## Y3SnB [Pm-3m, #221], no spin
r²SCAN results
volume: 25.3 Å³ per atom

## Ta4CN3 [P-6m2, #187]
r²SCAN results
shear modulus: 232 GPa
Young's modulus: 567 GPa

## Li4MoO5 [P-1, #2]
r2SCAN+U results
net magnetic moment: 0.00 μB per atom

## Cs2Pb2O3 [I2_13, #199]
HSE06 with spin-orbit coupling results
calculated band gap: 1.87 eV

## InHfN2 [R-3m, #166]
r²SCAN results
bulk modulus: 143 GPa

## Hf2InB2 [P-6m2, #187]
r²SCAN results
shear modulus: 118 GPa
Young's modulus: 283 GPa

## Y8CuP5S3 [P6_3/mmc, #194], (0001) surface
r²SCAN results
work function: 4.37 eV

## HfSnO3 [R3m]
HSE06 results
calculated least direct gap: 3.76 eV
calculated band gap with spin-orbit coupling: 3.74 eV
density: 7.96 g/cm³
energy above competing phases: 147 meV/atom

## Cr2N (dichromium nitride) [P2_1/c, #14]
r²SCAN results
largest atomic moment: 2.11 μB
magnetisation: 0.00 T
size of the spin polarisation at Fermi level: 0.00 %
lead of parallel spins over the best other order: -303 meV per magnetic atom

## ScHfB4 [C2/m, #12], (100) surface
PBEsol results
work function: 4.09 eV

## Ba4SrFeOs2O12 [R-3m, #166]
r2SCAN+U results
formation energy: -2.40 eV per atom

## ErZr2TaRu4 [P4/mmm]
r2SCAN, with independent particles results
film's extinction coefficient k at 365 nm: 2.88
film's refractive index n at 365 nm: 3.51

## Y3InCN [P63mc]
r²SCAN results
density: 5.61 g/cm³
energy above competing phases: 89 meV/atom
cohesive energy: 5.51 eV/atom
states at Fermi level: 0.38 per eV per atom

## K2NiP2 [Cmcm, #63]
r2SCAN+rVV10 results
volume: 23.8 Å³ per atom
experiment: volume 24.76 Å³/atom (diffraction)

## Al2GeTe4 [R-3m]
HSE06+D3 results
calculated band gap: 0.92 eV

## antifluorite Mg2Ge [Fm-3m]
G0W0 with spin-orbit coupling results
calculated band gap: 0.69 eV
experiment: band gap 0.57 eV (CaF2 type, indirect, optical)

## Li3Ru4O8 [R3m, #160]
r²SCAN results
calculated band gap: 0.00 eV

## TaV5C4 [C2/m]
r²SCAN results
density: 7.43 g/cm³
energy above competing phases: 111 meV/atom
cohesive energy: 6.71 eV/atom
states at Fermi level: 0.51 per eV per atom

## V3CoBe3B2 [P-62m, #189]
r²SCAN results
bulk modulus: 224 GPa

## ordered In0.2Al0.8N [Cmc2_1, #36], (010) surface
r2SCAN+rVV10 results
surface energy: 2.34 J/m²

## Ba5SrFe4Ga2Si3O21 [P2, #3]
r2SCAN+U results
shear modulus: 39 GPa
Young's modulus: 102 GPa

## ScSb (scandium antimonide) [F-43m, #216]
HSE06+D3 results
electronic permittivity: 7.83
lowest optical vibration at Γ: 230 cm⁻¹
highest vibration at Γ, with the longitudinal shift: 270 cm⁻¹

## Mo2Tc [I4/mmm, #139]
r²SCAN results
bulk modulus: 287 GPa

## AgBi4Cu3O4S4 [P-42m, #111]
r2SCAN+rVV10 results
net magnetic moment: 0.00 μB per atom